As measured, ReCl4 (P2/c) has a = 6.362, b = 6.273, c = 12.165 Å (X-ray diffraction, on the paper's own axes). Calculations on beta-rhenium tetrachloride (space group #13) (-1% uniaxial strain along [001]) with PBE+D3(BJ) yield a lattice constant a of 6.105 Å, a lattice constant b of 6.564 Å, a lattice constant c of 12.01 Å, a density of 4.557 g/cm³, a mean distance to the nearest neighbour of 2.338 Å and a shortest distance from Cl to its first shell of neighbours of 2.275 Å.
Calculations on InGaPAs (space group #6) (+1.5% biaxial strain in the (100) plane) with DFT-LDA yield an energy relative to the unstrained cell of 4.988 meV/atom and a mean in-plane stress, positive in tension of 2.177 GPa.
With DFT (PBEsol), we obtain for MnTa2O6 (space group P42/mnm) a formation energy of -2.60 eV per atom.
Calculations on ZrMoSe$_{3}$Te (space group #156) (-2.4% biaxial strain in the (0001) plane) with rev-vdW-DF2 yield a density of states within about 0.2 eV of the Fermi level of 0.641 states/eV per atom, an energy relative to the unstrained cell of 10.08 meV/atom and a mean in-plane stress, positive in tension of -2.848 GPa.
With PBE+U, we obtain for CsNi$_{2}$F$_{6}$ (space group #227) a lattice constant a of 10.30 Å.
With r2SCAN meta-GGA, we obtain for spinel Y2CdS4 (space group Fd-3m) (+0.5% biaxial strain in the (001) plane) a mean electron effective mass of 0.26 electron masses.
In the lab, unstrained ZnIn2Te4 (I-4) shows a smallest direct gap of 1.87 eV (reflectivity). With HSE06@PBE, we obtain for defect chalcopyrite zinc indium telluride (-1.6% biaxial strain in the (001) plane) a theoretical smallest direct gap of 1.421 eV.
With WC, we obtain for RhAl$_{3}$ (space group #221) a volume of 14.2 Å³ per atom.
With non-SCC DFTB (tight binding), we obtain for quartz (silica) (space group #154) an energy relative to the C2/c structure of -6.82 meV/atom.
Calculations on TiSiO$_{4}$ (titanium orthosilicate) (space group #65) (+0.8% uniaxial strain along [100]) with DFT (PBE) yield a volume of 9.4 Å³ per atom.
Calculations on SnSi$_{2}$Ge$_{3}$ (space group #44) with DFT (PBEsol) yield a longest distance from Sn to its first shell of neighbours of 2.640 Å.
With MACE-MPA-0+D3(BJ) (machine-learned potential), we obtain for HfZrS$_{2}$Se$_{2}$ (space group #164) (+2% uniaxial strain along [1-100]) a volume of 23.8 Å³ per atom.
With r2SCAN meta-GGA, we obtain for HfZrO$_{4}$ (HZO) (space group #123) a volume of 10.8 Å³ per atom.
Calculations on In$_{2}$Ga$_{3}$Al$_{3}$N$_{8}$ (space group #6) (-0.5% biaxial strain in the (001) plane) with HSE06@PBE yield a theoretical band gap of 2.25 eV.
Calculations on AgHF$_{2}$ (silver bifluoride) (space group #166) (on the lattice of NaHF2) with GW (G0W0 from PBE) yield a theoretical smallest direct gap of 4.268 eV.
Calculations on YSc$_{2}$InN$_{4}$ (space group #119) (+1.2% biaxial strain in the (110) plane) with PET-OMat-S (machine-learned potential) yield an energy relative to the unstrained cell of 3.930 meV/atom and a mean in-plane stress, positive in tension of 4.163 GPa.
Calculations on Mo$_{4}$SSe$_{7}$ (space group #156) with HSE06@PBE yield a theoretical band gap of 1.03 eV.
Calculations on LaOF (space group R-3m) (on the lattice of YOF) with HSE03 yield a theoretical band gap of 5.75 eV.
In experiments on PbTiO3 (P4mm), the static permittivity is 190 (298 K). Calculations on tetragonal lead titanate (space group #99) with DFT (PBEsol) (remark: doubtful) yield a static dielectric constant of 76.9.
Calculations on Ga$_{2}$SbAs (space group #12) with DFT (PBEsol) yield a mean distance from the Sb site to its 4 nearest neighbours of 2.641 Å.
With DFT (PBEsol), we obtain for ScNaF4 (space group R-3m) (+0.8% uniaxial strain along [0001]) (remark: doubtful) a hole mass (harmonic mean over directions) of 2.634 m_e.
Calculations on HfZr$_{2}$SiO$_{8}$ (space group #82) (at 5 GPa) with DFT (PBE) yield a volume of 10.6 Å³ per atom.
With SevenNet-l3i5 (machine-learned potential), we obtain for ScYSi$_{2}$O$_{7}$ (space group #5) a lowest optical phonon at the zone centre (negative if imaginary) of 122.0 cm⁻¹.
With DFT (PBEsol), we obtain for TiMn$_{2}$ Laves phase a density of states within about 0.4 eV of the Fermi level of 1.313 states/eV per atom.
With DFT (PBEsol), we obtain for CaMgAgN (space group #216) a lowest optical phonon at the zone centre (negative if imaginary) of -209.2 cm⁻¹.
With DFT (PBE), we obtain for SrNb3C6 (space group R3m) a density of 5.698 g/cm³, a mean distance to the nearest neighbour of 1.727 Å, a lattice constant a of 11.45 Å, a lattice constant c of 3.374 Å and a mean distance from the C site to its 3 nearest neighbours of 1.902 Å.
Calculations on Ti$_{2}$ZrMoC$_{4}$ (space group #12) with PET-OMat-S (machine-learned potential) yield a lowest optical phonon at the zone centre (negative if imaginary) of 143.0 cm⁻¹.
With DFT (PBEsol), we obtain for MgAu (space group Pm-3m) (on the lattice of LiAu) (remark: doubtful) a mean distance to the nearest neighbour of 2.647 Å and a mean distance from the Mg site to its 8 nearest neighbours of 2.647 Å.
In the lab, NbP (I41md) shows a C11 of 350 GPa (tetragonal non-centrosymmetric, single crystal, 77 K, ultrasound pulse-echo) and a C33 of 280 GPa (tetragonal, 1.8 K, ultrasound pulse-echo with density). Calculations on NbP (niobium phosphide) (space group #109) with DFT-LDA yield a shear modulus (Hill average) of 112.5 GPa, a Young's modulus (Hill average) of 286.6 GPa, an elastic constant C11 of 354.9 GPa, an elastic constant C12 of 181.3 GPa, an elastic constant C13 of 135.0 GPa and an elastic constant C33 of 303.0 GPa.
With DFT (PBE), we obtain for GeSi$_{5}$ (space group #156) (-2% biaxial strain in the (0001) plane) a lattice constant a of 3.809 Å, a lattice constant c of 19.40 Å, a density of 2.903 g/cm³, a mean distance to the nearest neighbour of 2.353 Å, a shortest distance from Ge to its first shell of neighbours of 2.367 Å and a longest distance from Ge to its first shell of neighbours of 2.433 Å.
With DFT (PBEsol), we obtain for Ba$_{3}$SrTa$_{2}$O$_{9}$ (space group #164) a formation energy of -3.07 eV per atom.
Experimentally, unstrained HFeO2 (α (goethite), Pnma) has an ordered moment of 4 μB (for Fe). With PBEsol+U, we obtain for goethite (HFeO2) (space group Pnma) (+2% biaxial strain in the (010) plane) a hole mass (harmonic mean over directions) of 1.398 m_e and a largest spin moment on one atom of 4.167 μB.